{"formula": "TlNb₃", "sg": "No. 223", "xc": "r²SCAN", "crystal density [g/cm^3]": 10.63, "decomposition energy (negative if stable) [meV/atom]": 137, "cohesive energy per atom [eV atom⁻¹]": 5.21, "Fermi-level density of states [per eV per atom]": 1.41}
{"formula": "SrNi2O5", "sg": "C2/c", "xc": "r2SCAN+rVV10", "crystal density [g/cm^3]": 4.99, "decomposition energy (negative if stable) [meV/atom]": 35, "cohesive energy per atom [eV atom⁻¹]": 4.83}
{"formula": "Ce3Ni2B2N3", "sg": "I4/mmm", "xc": "r²SCAN", "remark": "the magnetic order is undecided", "maximum atomic magnetic moment μ_max [μB]": 0.51, "magnetization [T]": 0.18, "magnitude of the spin polarisation P at the Fermi energy [%]": 12, "min(E_non-FM) − EFM [meV per magnetic atom]": 0.0}
{"formula": "GaMo4S8", "sg": "F-43m", "xc": "GGA-PBE", "heat of formation [eV atom⁻¹]": -0.79}
{"formula": "SnLu₂Te₄", "sg": "No. 227", "xc": "r2SCAN+rVV10", "theoretical Eg^dir [eV]": 1.04}
{"formula": "Ni₃K₄F₁₂", "sg": "No. 139", "xc": "r2SCAN+U", "heat of formation [eV atom⁻¹]": -2.52}
{"formula": "PbNa₃F₆", "sg": "No. 14", "xc": "r²SCAN", "V/N [Å^3/atom]": 14.4}
{"formula": "FeRbSe₂", "sg": "No. 15", "xc": "r2SCAN+rVV10", "K0 [GPa]": 20}
{"formula": "HgTe", "sg": "P-1", "measured": "HgTe (cubic, F-43m): formation enthalpy = -32.2 kJ/mol (298 K)", "xc": "r²SCAN", "heat of formation [eV atom⁻¹]": -0.14}
{"formula": "CoFeF6", "sg": "P21/c", "xc": "r2SCAN+U", "V/N [Å^3/atom]": 12.7}
{"formula": "Ca3La2Sb4", "sg": "P63/mcm", "xc": "r2SCAN+rVV10", "magnetic moment [μB/atom]": 0.00}
{"formula": "Sc(SO4)Cl", "sg": "P4/nmm", "xc": "r2SCAN+rVV10", "heat of formation [eV atom⁻¹]": -2.32}
{"formula": "PtCoF₆", "sg": "No. 148", "measured": "volume = 12.46 Å³/atom (diffraction)", "xc": "r²SCAN", "V/N [Å^3/atom]": 12.3}
{"formula": "AuK₂CsO₂", "sg": "No. 58", "xc": "r²SCAN", "crystal density [g/cm^3]": 4.96, "decomposition energy (negative if stable) [meV/atom]": 11, "cohesive energy per atom [eV atom⁻¹]": 3.07}
{"formula": "Mn2FeO5(OH)", "sg": "P21", "xc": "r2SCAN+U", "max. AM spin splitting [eV]": 0.39, "avg. altermagnetic splitting ΔE_avg [eV]": 0.065, "energy of the lowest non-altermagnetic order relative to the lowest altermagnetic order [meV per magnetic atom]": 1.2}
{"formula": "Mg₆O₇H₂", "sg": "No. 166", "xc": "r2SCAN+rVV10", "heat of formation [eV atom⁻¹]": -2.64}
{"formula": "SrS·2H2O", "sg": "P4mm", "xc": "r2SCAN+rVV10", "heat of formation [eV atom⁻¹]": -1.41}
{"formula": "BeK₄P₂", "sg": "No. 139", "xc": "r2SCAN+rVV10", "heat of formation [eV atom⁻¹]": -0.41}
{"formula": "ZnDy₂Sb₄", "sg": "No. 115", "xc": "r²SCAN", "crystal density [g/cm^3]": 7.96, "Fermi-level density of states [per eV per atom]": 0.285}
{"formula": "Fe₂BaO₄", "sg": "No. 46", "case": "transition: Néel", "measured": "Fe2BaO4 (orthorhombic, Cmc21): Néel temperature = 880 K", "xc": "r2SCAN+U fit to orders, Monte Carlo", "antiferromagnetic ordering temperature T_N by total-energy mapping [K]": 729}
{"formula": "PbInOsLa₆", "sg": "No. 71", "xc": "r²SCAN", "magnetic moment [μB/atom]": 0.00}
{"formula": "ThP₂O₇", "sg": "No. 11", "xc": "r2SCAN+rVV10", "magnetic moment [μB/atom]": 0.00}
{"formula": "Eu₃PI₃", "sg": "No. 9", "xc": "r2SCAN+rVV10", "magnetic moment [μB/atom]": 3.00}
{"formula": "CrKSe₂", "sg": "No. 122", "measured": "CrKSe2 (R-3m): saturation moment per atom = 0.6825 μB (in a saturating field, 2 K, vibrating-sample magnetometry)", "xc": "r²SCAN", "maximum atomic magnetic moment μ_max [μB]": 2.95, "magnetization [T]": 0.31, "magnitude of the spin polarisation P at the Fermi energy [%]": 100, "min(E_non-FM) − EFM [meV per magnetic atom]": 70}